Compound; Space group; Method; Result; expt.
TmAu3; Pmmn; MS2; "unit cell dimension a 4.924 Å; b 5.941 Å; unit-cell parameter c 5.065 Å"; a = 5.068, b = 6.03, c = 4.93 Å (diffraction, on the paper's own axes)
beta-Ti3Au; Pm-3n; vdW-DF-cx; unit cell dimension a 5.046 Å; a = 5.096 Å (A15, X-ray diffraction)